NiSi₂ (Fm-3m); HSE06; formation energy: -0.35 eV/atom [measured: formation enthalpy = -94.5 kJ/mol (298 K)]
HgCu₂SbSe₄ (I-42m); PBEsol; formation energy: -0.13 eV/atom
ordered GaTe₀.₂₅Se₀.₂₅S₀.₅ (P3m1), 1/1 superlattice; LDA (remark: doubtful: it includes the strain energy of another functional's geometry); formation energy: -0.53 eV/atom
TlAgS (P4/nmm); PET-OMat-S (machine-learned potential); formation energy: -0.21 eV/atom [measured: TlAgS (Pnma): formation enthalpy = -72.91 kJ/mol, or -0.2519 eV/atom (298 K, EMF)]
W₂RuAg (P4/mmm); PET-MAD-S 1.6 (machine-learned potential); formation energy: 0.56 eV/atom
ordered Hf₀.₅Ti₀.₅Br₁.₅Cl₁.₅ (P31m), 1/1 superlattice; LDA (remark: doubtful: it includes the strain energy of another functional's geometry); formation energy: -2.00 eV/atom
CrCoCuIn (P4/nmm), 1/1 superlattice; PET-OMat-S (machine-learned potential); formation energy: 0.20 eV/atom
Nb2Cr3Co (R-3m); HSE06 (remark: doubtful: the cells may be in different spin or electronic states, so their differences needn't come from the stated change); formation energy: 0.66 eV/atom